Simulation summary

When potassium copper palladium fluoride (K2Cu3PdF12) (C2) is calculated with HSE06, the calculated electronic band gap is 3.17 eV. When Pm2O2(CO3) (Cmcm) is calculated with r²SCAN, the d_NN(C–O) is 1.27 Å and the d_NN(Pm–O) is 2.36 Å. When scandium cobalt tin germanide (ScCo4Sn4Ge2) (I-42m) is calculated with r²SCAN, the Curie temp. is 36 K, the mean-field transition temperature T_MF is 46 K, the Curie–Weiss θ is 46 K and the energy span of the magnon dispersion is 117 meV. We ran r²SCAN on TaCoIrCu (F-43m) and found that its CIELAB lightness is 77, its CIELAB a* (+ red, − green) is 0.00, its yellowness (b*) is 5 and its C*_ab is 5. We ran r2SCAN+rVV10 on Gd6FeCl10 (P-1) and found that its 3p-projected electron count per Cl site in the occupied bands is 5.4 and its centre of gravity of the occupied Cl 3p states with respect to the top of the valence band is -5.69 eV. When thallium manganese plutonium selenide (TlMnPuSe3) (Cmcm) is calculated with r2SCAN+rVV10, the magnetic moment per atom is 0.00 Bohr magnetons per atom. When gadolinium iron iodide (Gd2Fe2I) (P63/mmc) is calculated with r²SCAN, the abs(m_spin) on Gd (SOC) is 7.34 μ_B, the abs(m_spin) on Fe (SOC) is 2.34 μ_B and the total spin magnetization with SOC is 11.62 μB per formula unit. When barium thorium hafnium oxide (Ba2ThHfO6) (I4/m) is calculated with r2SCAN shifted to the HSE06 gap, the real part of the refractive index at 589 nm with the electric field perpendicular to c is 2.01 and the c-axis refractive index at 589 nm is 2.03. We ran r²SCAN on V4CN (P21/c) and found that its reflectivity at 450 nm is 56 %, its reflectivity at 550 nm is 54 %, its reflectivity at 633 nm is 55 % and its reflectivity at 650 nm is 55 %. When sodium platinum oxide (Na2PtO3) (Fddd) is calculated with r²SCAN, the 5d-projected electron count per Pt site in the occupied bands is 7.7, the centre of gravity of the occupied Pt 5d states with respect to the top of the valence band is -3.60 eV, the 2p-projected electron count per O site in the occupied bands is 5.0 and the centre of gravity of the occupied O 2p states with respect to the top of the valence band is -3.28 eV. When intermetallic Ga3Sn4 (C2/m) is calculated with r²SCAN, the Im ε_inter at ħω = 0.5 eV is 91, the Im ε_inter at ħω = 0.75 eV is 46, the Im ε_inter at ħω = 1 eV is 62, the Im ε_inter at ħω = 1.25 eV is 65, the Im ε_inter at ħω = 1.5 eV is 37 and the Im ε_inter at ħω = 2 eV is 14. When intermetallic Ga2SnBi2 (P4/mbm) is calculated with r2SCAN+rVV10, the reflectivity at 450 nm is 79 %, the reflectivity at 550 nm is 80 %, the reflectivity at 633 nm is 81 % and the reflectivity at 650 nm is 81 %. We ran GW (G0W0@r2SCAN) on LiBr·H2O (Cmcm) and found that its calculated electronic band gap is 7.50 eV. When intermetallic PtAgAu2 (P4/mmm) is calculated with r²SCAN, the width of the hyperbolic region is 0.00 eV and the mean interband ε″ (800–2500 nm) is 18. We ran HSE06 on Cr2SeS2 (Immm) and found that its calculated electronic band gap is 1.28 eV. When CsTmZnTe3 (Cmcm) is measured, the volume is 34.86 Å³/atom (153 K, diffraction). We ran r2SCAN+rVV10 on cesium thulium zinc telluride (CsTmZnTe3) (Cmcm) and found that its V/N is 34.9 Å³/atom. We ran r2SCAN+U on strontium cobalt niobium oxide (SrCoNbO5) (C2/c) and found that its V/N is 13.6 Å³/atom. When C12H8N4O9 (P-1) is calculated with r2SCAN+rVV10, the E_f is -0.26 eV atom⁻¹. When uranium osmium silicide (UOs2Si2) (I4/mmm) is calculated with r²SCAN, the DOS at the Fermi level is 0.61 per eV per atom. We ran r²SCAN on TlPO4·H2O (P-1) and found that its average electron effective mass is 0.55 m0. When barium gallium hafnium oxide (Ba3Ga2HfO8) (P-3m1) is calculated with r²SCAN, the m_e* (∥ ab) is 0.42 m0 and the electron effective mass along the c axis is 0.48 m0. We ran r²SCAN on BeP2O6 (C2221) and found that its energy offset between the first and second valence bands is 0.03 eV. We ran r²SCAN on V12P7 (P-6) and found that its bare Drude plasma energy is 1.37 eV, its lowest unscreened intraband plasma energy over electric-field directions is 1.14 eV, its lowest-energy plasmon is 22.02 eV, its quasi-static Q_LSPR (−ε_1/ε_2) at 633 nm is 0.12, its percentage of solar radiation absorbed by an opaque slab is 38 % and its visible light transmittance of a 10 nm film is 19 %. When Ni7(TeO3)6Cl2 (R-3) is calculated with r2SCAN+U, the average Ni Bader charge is 1.35 e, the average Te Bader charge is 2.32 e, the average Cl Bader charge is -0.67 e and the average O Bader charge is -1.22 e. When gadolinium gallium oxide (GdGaO3) (R-3c) is calculated with r²SCAN, the mean combined spin moment of each Gd atom and the polarization it induces is 7 μ_B. We ran r²SCAN on Cs2Rb3F5 (C2/m) and found that its b-axis electron effective mass is 0.48 m0, its m_e* at 2° from c is 0.51 m0 and its conduction-band effective mass 2° off the bc-plane normal is 0.53 m0. We ran r²SCAN on intermetallic LaNiRh (P-6m2) and found that its bare Drude plasma energy is 2.11 eV, its lowest unscreened intraband plasma energy over electric-field directions is 2.02 eV, its lowest-energy plasmon is 9.94 eV, its percentage of solar radiation absorbed by an opaque slab is 41 %, its visible light transmittance of a 10 nm film is 16 % and its width of the hyperbolic region is 0.00 eV. When intermetallic Y2InSn3 (Cmmm) is calculated with r²SCAN, the incompressibility is 62 GPa. We ran r2SCAN+rVV10 on calcium tin selenide (Ca2SnSe3) (Immm) and found that its ∂E_g/∂p is -36.8 meV/GPa, its calculated band gap volume deformation potential is 2.00 eV, its calculated hydrostatic deformation potential of the lowest direct gap (dE/d ln V) is 2.02 eV and its bulk modulus (K) is 54.2 GPa. We ran r²SCAN on strontium platinum nitride (Sr4PtN) (C2/c) and found that its d_NN(Sr–N) is 2.58 Å and its d_NN(Sr–Pt) is 3.02 Å. When intermetallic RuIr3 (Pm-3m) is calculated with r²SCAN, the DOS at the Fermi level (SOC included) is 0.84 per eV per atom and the E_coh (SOC) is 6.36 eV atom⁻¹. When yttrium ruthenium palladium silicide (YRuPdSi2) (I-4m2) is calculated with r²SCAN, the Im ε_inter at ħω = 3 eV is 9.0 and the Im ε_inter at ħω = 5 eV is 7.0.